Sr4BiNTe (I4mm) by HSE -> highest vibration at Γ, without the longitudinal shift, in HSE06 323 cm⁻¹, strength of the strongest infrared line in HSE06 2491 km/mol per formula unit, strength per volume of all the infrared lines in HSE06 19.11 km/mol per Å³, share of the strongest infrared line in the strength of all, in HSE06 59 %, frequency of the strongest infrared line in HSE06 301 cm⁻¹
Ca3MoO6 (R-3) by HSE -> highest vibration at Γ, without the longitudinal shift, in HSE06 801 cm⁻¹, strength of the strongest infrared line in HSE06 2769 km/mol per formula unit, strength per volume of all the infrared lines in HSE06 80.37 km/mol per Å³, share of the strongest infrared line in the strength of all, in HSE06 25 %, frequency of the strongest infrared line in HSE06 377 cm⁻¹
hexagonal Mg(OH)Cl (P63mc) by HSE06+D3 -> highest vibration at Γ, without the longitudinal shift, in HSE06 3788 cm⁻¹, share of the strongest infrared line in the strength of all, in HSE06 29 %, strength of the strongest infrared line in HSE06 515 km/mol per formula unit, strength per volume of all the infrared lines in HSE06 35.61 km/mol per Å³
orthorhombic Lu2TiO5 (Cmcm) by HSE -> highest vibration at Γ, without the longitudinal shift, in HSE06 768 cm⁻¹
spinel ZnFe2O4 (Fd-3m) by HSE -> highest vibration at Γ, without the longitudinal shift, in HSE06 672 cm⁻¹, strength of the strongest infrared line in HSE06 3501 km/mol per formula unit, strength per volume of all the infrared lines in HSE06 77.70 km/mol per Å³, share of the strongest infrared line in the strength of all, in HSE06 60 %, frequency of the strongest infrared line in HSE06 310 cm⁻¹ [measured: highest zone-centre phonon = 647 cm⁻¹ (spinel, 300 K, Raman spectroscopy)]
tetragonal Hf2ZrSiO8 (I-42m) by HSE -> highest vibration at Γ, without the longitudinal shift, in HSE06 856 cm⁻¹, strength of the strongest infrared line in HSE06 3823 km/mol per formula unit, strength per volume of all the infrared lines in HSE06 97.70 km/mol per Å³, share of the strongest infrared line in the strength of all, in HSE06 31 %, frequency of the strongest infrared line in HSE06 604 cm⁻¹
CuZn2AlSe4 (I-42m) by HSE -> highest vibration at Γ, without the longitudinal shift, in HSE06 354 cm⁻¹, scattering efficiency of the strongest Raman line between 150 and 450 cm⁻¹ in HSE06 497.2 10⁻⁹ per cm and steradian, scattering efficiency of all the Raman lines between 150 and 450 cm⁻¹, longitudinal ones aside, in HSE06 807.4 10⁻⁹ per cm and steradian, share of the strongest Raman line between 150 and 450 cm⁻¹ in the spectrum's area, in HSE06 59 %, strongest Raman line between 150 and 450 cm⁻¹ in HSE06 175 cm⁻¹
orthorhombic Hf2ZrN4 (Cmcm) by HSE -> highest vibration at Γ, without the longitudinal shift, in HSE06 728 cm⁻¹, strength of the strongest infrared line in HSE06 6662 km/mol per formula unit, strength per volume of all the infrared lines in HSE06 197.78 km/mol per Å³, share of the strongest infrared line in the strength of all, in HSE06 40 %, frequency of the strongest infrared line in HSE06 281 cm⁻¹
orthorhombic InAsS (Pnma) by HSE06+D3 (remark: relaxed again to a volume 9% smaller than its try's) -> highest vibration at Γ, without the longitudinal shift, in HSE06 315 cm⁻¹, scattering efficiency of the strongest Raman line above 50 cm⁻¹ in HSE06 9938.4 10⁻⁹ per cm and steradian, share of the strongest Raman line in the spectrum's area, in HSE06 29 %, scattering efficiency of all the Raman lines above 50 cm⁻¹, longitudinal ones aside, in HSE06 33694.2 10⁻⁹ per cm and steradian, frequency of the strongest Raman line in HSE06 61 cm⁻¹
GaAl3O6 (R-3) by HSE -> highest vibration at Γ, without the longitudinal shift, in HSE06 825 cm⁻¹, strength of the strongest infrared line in HSE06 3212 km/mol per formula unit, strength per volume of all the infrared lines in HSE06 92.16 km/mol per Å³, share of the strongest infrared line in the strength of all, in HSE06 40 %, frequency of the strongest infrared line in HSE06 552 cm⁻¹
cubic MnCr2O4 (Fd-3m) by HSE -> highest vibration at Γ, without the longitudinal shift, in HSE06 693 cm⁻¹, strength of the strongest infrared line in HSE06 2813 km/mol per formula unit, strength per volume of all the infrared lines in HSE06 62.02 km/mol per Å³, share of the strongest infrared line in the strength of all, in HSE06 61 %, frequency of the strongest infrared line in HSE06 464 cm⁻¹
Rb2Sb4S7 (P21/c) by HSE -> highest vibration at Γ, without the longitudinal shift, in HSE06 359 cm⁻¹
tetragonal K3VO4 (I-42m) by HSE -> highest vibration at Γ, without the longitudinal shift, in HSE06 853 cm⁻¹
thiospinel MgCr2S4 by HSE -> highest vibration at Γ, without the longitudinal shift, in HSE06 387 cm⁻¹, strength of the strongest infrared line in HSE06 1509 km/mol per formula unit, strength per volume of all the infrared lines in HSE06 18.21 km/mol per Å³, share of the strongest infrared line in the strength of all, in HSE06 63 %, frequency of the strongest infrared line in HSE06 319 cm⁻¹
monoclinic Ca2V3O8 (C2/m) by HSE -> highest vibration at Γ, without the longitudinal shift, in HSE06 743 cm⁻¹, strength of the strongest infrared line in HSE06 2569 km/mol per formula unit, strength per volume of all the infrared lines in HSE06 96.36 km/mol per Å³, share of the strongest infrared line in the strength of all, in HSE06 17 %
orthorhombic SrV2O5 (Pmmn) by HSE -> highest vibration at Γ, without the longitudinal shift, in HSE06 986 cm⁻¹, scattering efficiency of the strongest Raman line above 50 cm⁻¹ in HSE06 235.2 10⁻⁹ per cm and steradian, scattering efficiency of all the Raman lines above 50 cm⁻¹, longitudinal ones aside, in HSE06 937.9 10⁻⁹ per cm and steradian, share of the strongest Raman line in the spectrum's area, in HSE06 25 %, frequency of the strongest Raman line in HSE06 986 cm⁻¹
monoclinic SrCa3Ti4O12 (Pm) by HSE -> highest vibration at Γ, without the longitudinal shift, in HSE06 841 cm⁻¹, strength of the strongest infrared line in HSE06 9842 km/mol per formula unit, strength per volume of all the infrared lines in HSE06 163.91 km/mol per Å³, share of the strongest infrared line in the strength of all, in HSE06 27 %
stannite CuZn2InSe4 by HSE -> highest vibration at Γ, without the longitudinal shift, in HSE06 219 cm⁻¹, scattering efficiency of the strongest Raman line between 150 and 450 cm⁻¹ in HSE06 2002.4 10⁻⁹ per cm and steradian, scattering efficiency of all the Raman lines between 150 and 450 cm⁻¹, longitudinal ones aside, in HSE06 3739.2 10⁻⁹ per cm and steradian, share of the strongest Raman line between 150 and 450 cm⁻¹ in the spectrum's area, in HSE06 50 %, strongest Raman line between 150 and 450 cm⁻¹ in HSE06 171 cm⁻¹
SrLaO2(O2) (Cm) by HSE -> highest vibration at Γ, without the longitudinal shift, in HSE06 1276 cm⁻¹, strength of the strongest infrared line in HSE06 706 km/mol per formula unit, strength per volume of all the infrared lines in HSE06 28.00 km/mol per Å³, share of the strongest infrared line in the strength of all, in HSE06 25 %, frequency of the strongest infrared line in HSE06 333 cm⁻¹
orthorhombic Na2NiO2 (Cmc21) by HSE06+D3 -> highest vibration at Γ, without the longitudinal shift, in HSE06 651 cm⁻¹, scattering efficiency of the strongest Raman line above 50 cm⁻¹ in HSE06 14.5 10⁻⁹ per cm and steradian, share of the strongest Raman line in the spectrum's area, in HSE06 18 %, scattering efficiency of all the Raman lines above 50 cm⁻¹, longitudinal ones aside, in HSE06 79.9 10⁻⁹ per cm and steradian
Mg4HgS5 (R3m) by HSE -> highest vibration at Γ, without the longitudinal shift, in HSE06 406 cm⁻¹, strength of the strongest infrared line in HSE06 1227 km/mol per formula unit, strength per volume of all the infrared lines in HSE06 16.37 km/mol per Å³, share of the strongest infrared line in the strength of all, in HSE06 32 %, frequency of the strongest infrared line in HSE06 325 cm⁻¹
SrAg2SnSe4 (I222) by HSE -> highest vibration at Γ, without the longitudinal shift, in HSE06 241 cm⁻¹, scattering efficiency of the strongest Raman line above 50 cm⁻¹ in HSE06 5086.7 10⁻⁹ per cm and steradian, scattering efficiency of all the Raman lines above 50 cm⁻¹, longitudinal ones aside, in HSE06 10234.8 10⁻⁹ per cm and steradian, share of the strongest Raman line in the spectrum's area, in HSE06 50 %, frequency of the strongest Raman line in HSE06 195 cm⁻¹
tetragonal Cd2OS (I-42d) by HSE -> highest vibration at Γ, without the longitudinal shift, in HSE06 431 cm⁻¹, strength of the strongest infrared line in HSE06 710 km/mol per formula unit, strength per volume of all the infrared lines in HSE06 23.26 km/mol per Å³, share of the strongest infrared line in the strength of all, in HSE06 38 %, frequency of the strongest infrared line in HSE06 246 cm⁻¹
orthorhombic GeS2 (Ibam) by HSE06+D3 -> highest vibration at Γ, without the longitudinal shift, in HSE06 471 cm⁻¹, share of the strongest infrared line in the strength of all, in HSE06 77 %, strength of the strongest infrared line in HSE06 554 km/mol per formula unit, strength per volume of all the infrared lines in HSE06 9.74 km/mol per Å³, frequency of the strongest infrared line in HSE06 344 cm⁻¹
Zn5Se4S (R3m) by HSE -> highest vibration at Γ, without the longitudinal shift, in HSE06 316 cm⁻¹, strength of the strongest infrared line in HSE06 514 km/mol per formula unit, strength per volume of all the infrared lines in HSE06 9.04 km/mol per Å³, share of the strongest infrared line in the strength of all, in HSE06 25 %, frequency of the strongest infrared line in HSE06 207 cm⁻¹
tetragonal Mg2HgZnSe4 (I-42m) by HSE -> highest vibration at Γ, without the longitudinal shift, in HSE06 287 cm⁻¹, strength of the strongest infrared line in HSE06 703 km/mol per formula unit, strength per volume of all the infrared lines in HSE06 8.89 km/mol per Å³, share of the strongest infrared line in the strength of all, in HSE06 38 %, frequency of the strongest infrared line in HSE06 277 cm⁻¹
trigonal Mn4Ta2O9 (P-3c1) by HSE -> highest vibration at Γ, without the longitudinal shift, in HSE06 799 cm⁻¹, scattering efficiency of the strongest Raman line above 50 cm⁻¹ in HSE06 450.7 10⁻⁹ per cm and steradian, scattering efficiency of all the Raman lines above 50 cm⁻¹, longitudinal ones aside, in HSE06 857.9 10⁻⁹ per cm and steradian, share of the strongest Raman line in the spectrum's area, in HSE06 53 %, frequency of the strongest Raman line in HSE06 799 cm⁻¹ [measured: highest zone-centre phonon = 789 cm⁻¹ (polycrystal, 295 K, Raman)]
tetragonal TiGeO4 (I41/amd) by HSE -> highest vibration at Γ, without the longitudinal shift, in HSE06 957 cm⁻¹, scattering efficiency of the strongest Raman line above 50 cm⁻¹ in HSE06 652.7 10⁻⁹ per cm and steradian, scattering efficiency of all the Raman lines above 50 cm⁻¹, longitudinal ones aside, in HSE06 2177.6 10⁻⁹ per cm and steradian, share of the strongest Raman line in the spectrum's area, in HSE06 30 %
chalcopyrite Ga2SbAs by HSE06+D3 -> highest vibration at Γ, without the longitudinal shift, in HSE06 273 cm⁻¹, share of the strongest infrared line in the strength of all, in HSE06 38 %, strength of the strongest infrared line in HSE06 219 km/mol per formula unit, strength per volume of all the infrared lines in HSE06 5.81 km/mol per Å³, frequency of the strongest infrared line in HSE06 273 cm⁻¹
rhombohedral AlSe (R3m) by HSE06+D3 -> highest vibration at Γ, without the longitudinal shift, in HSE06 479 cm⁻¹, scattering efficiency of the strongest Raman line above 50 cm⁻¹ in HSE06 2637.1 10⁻⁹ per cm and steradian, share of the strongest Raman line in the spectrum's area, in HSE06 78 %, scattering efficiency of all the Raman lines above 50 cm⁻¹, longitudinal ones aside, in HSE06 3399.8 10⁻⁹ per cm and steradian, frequency of the strongest Raman line in HSE06 143 cm⁻¹
orthorhombic SrBiSe2F (Pmn21) by HSE06+D3 -> highest vibration at Γ, without the longitudinal shift, in HSE06 322 cm⁻¹, share of the strongest infrared line in the strength of all, in HSE06 19 %, strength of the strongest infrared line in HSE06 547 km/mol per formula unit, strength per volume of all the infrared lines in HSE06 24.36 km/mol per Å³, frequency of the strongest infrared line in HSE06 41 cm⁻¹
BaPH (R3m) by HSE06+D3 -> highest vibration at Γ, without the longitudinal shift, in HSE06 2223 cm⁻¹, scattering efficiency of the strongest Raman line above 50 cm⁻¹ in HSE06 1912.3 10⁻⁹ per cm and steradian, share of the strongest Raman line in the spectrum's area, in HSE06 76 %, scattering efficiency of all the Raman lines above 50 cm⁻¹, longitudinal ones aside, in HSE06 2523.4 10⁻⁹ per cm and steradian, frequency of the strongest Raman line in HSE06 2223 cm⁻¹